Computed values

When Mn3Si (Fm-3m) is measured, the band gap is 0 eV (a metal, no gap).
Q: What does DFT-PBEsol give for Mn3Si in P6_3/mmc (moments aligned in the same direction)?
A: The calculated bandgap is 0.00 eV.

Task: estimate the DFT (LDA) result for Sn2GeTe6 in P-3m1.
Answer: calculated bandgap 0.00 eV

Q: What does PBEsol+DMFT give for AgMnF3 in Pm-3m?
A: The calculated bandgap is 2.25 eV.

Q: What does GFN1-xTB (tight binding) give for W2S3Se in Cm (+2.4% equibiaxial strain in (100), other strain components zero) (remark: doubtful: it relaxed to a cell whose proportions differ from the given one's by over 8%)?
A: The calculated bandgap is 1.31 eV.

Task: estimate the hybrid DFT (HSE06) result for Cs4Ca4AsPSb2 in Aem2 (at a pressure of 4.5 GPa).
Answer: calculated bandgap 2.36 eV

Task: estimate the rVV10 result for UPt4Cd in F-43m (remark: not the ground state).
Answer: calculated bandgap 0.00 eV

Task: estimate the rev-vdW-DF2 result for FeMgSe in P-3m1.
Answer: calculated bandgap 0.00 eV

Task: estimate the DD-RSH-CAM result for SrCaMg4O6 in C2/m (+1% biaxial strain parallel to (001)).
Answer: calculated bandgap 6.45 eV

Task: estimate the HSEsol result for Fr3HF2 in P-3m1.
Answer: calculated bandgap 3.46 eV

Task: estimate the PBEsol+U result for BaCaTi2O6 in Pmm2 (+2.4% equibiaxial strain in (100), other strain components zero).
Answer: calculated bandgap 2.80 eV

Q: What does hybrid DFT (HSE06) give for BaPbSe3 in I4/mcm?
A: The calculated bandgap is 0.00 eV.

Task: estimate the HLE17 result for NpNi2Sn2 in I4/mmm.
Answer: calculated bandgap 0.00 eV

Task: estimate the DD-RSH-CAM result for Al2SSe2 in Cc (under uniaxial strain of +0.5% in the [001] direction).
Answer: calculated bandgap 4.17 eV

Q: What does HISS give for Hg7In in Fm-3m?
A: The calculated bandgap is 0.00 eV.

Task: estimate the optPBE-vdW result for RePd5 in Cmmm (-2.4% biaxial strain parallel to (001)).
Answer: calculated bandgap 0.00 eV

Task: estimate the HSE12s result for Sc3As2Se in P-3m1 (on the lattice of Sc3As2S).
Answer: calculated bandgap 0.00 eV

Q: What does HSE06+D3 give for Hf2PtSe3Te3 in Cm?
A: The calculated bandgap is 0.73 eV.

Task: estimate the MGGAC result for Ta7In in Cmmm (at a pressure of 3 GPa).
Answer: calculated bandgap 0.00 eV

Q: What does DFT (LDA) give for Hf3PtS2Se6 in P2/m (under uniaxial strain of +1% in the [010] direction) (remark: doubtful: the gap is so narrow that the bands may be crossed or inverted)?
A: The calculated bandgap is 0.10 eV.

Task: estimate the hybrid DFT (HSE06) result for Cd3Hg2Zn3S8 in P3m1 (under uniaxial strain of -1% in the [0001] direction).
Answer: calculated bandgap 1.65 eV

Q: What does DFT (r2SCAN) give for KPbTa2O6 in Fm-3m?
A: The calculated bandgap is 0.00 eV.

Task: estimate the hybrid DFT (HSE06) result for Yb2AgAuIn4 in Amm2 (under uniaxial strain of -3% in the [010] direction).
Answer: calculated bandgap 0.00 eV

Q: What does DFT-PBEsol give for C8H6N2O2S4 in P-1?
A: The calculated bandgap is 1.09 eV.

Q: What does DFT (r2SCAN) give for BaSrFe2O6 in P4/mmm (+4.5% shear strain between [001] and [100])?
A: The calculated bandgap is 0.00 eV.

Task: estimate the DFT-PBEsol result for Cs2MgCdP2 in P-4m2.
Answer: calculated bandgap 0.83 eV

Q: What does r2SCAN+D3(BJ) give for Cu2SnGeO6 in Pmm2 (-1.5% biaxial strain in the (001) plane, other dimensions held)?
A: The calculated bandgap is 0.00 eV.

Q: What does DFT-PBEsol give for K2NaGeOF5 in I4mm (+1.5% biaxial strain parallel to (110))?
A: The calculated bandgap is 3.30 eV.

Q: What does GW (G₀W₀@r2SCAN) give for PbPtO3 in Cmcm (fixed BaPtO3 cell)?
A: The calculated bandgap is 1.03 eV.

Q: What does hybrid DFT (HSE06) give for YIn3B4O12 in R32 (at a pressure of 16 GPa)?
A: The calculated bandgap is 5.92 eV.

Task: estimate the M08-HX result for C6H4S4 in P21/c.
Answer: calculated bandgap 4.67 eV

Task: estimate the DFT (LDA) result for HfSnPt2Se8 in P2/m (-0.75% biaxial strain in the (001) plane).
Answer: calculated bandgap 0.31 eV

Q: What does hybrid DFT (HSE06) give for HgMoO4 in P2/c?
A: The calculated bandgap is 2.94 eV.